Simulation summary

[r²SCAN] TiSn₃S₇Se (R3m), -1% uniaxial strain along [0001]: theoretical lowest direct band-gap energy E_dir = 0.780 eV
[HSE] SrCuO2 (Cmmm) (remark: doubtful): theoretical lowest direct band-gap energy E_dir = 0.922 eV [measured: SrCuO2 (Cmcm): band gap = 1.42 eV (single crystal, 300 K, polarized absorption)]
[mBEEF] ordered Sn₁.₅Si₁.₅N₄ (C2), +1% uniaxial strain along [001]: theoretical lowest direct band-gap energy E_dir = 1.910 eV
[GGA-PBEsol] CaMgTi4O10 (Amm2), -1% uniaxial strain along [001]: theoretical lowest direct band-gap energy E_dir = 2.776 eV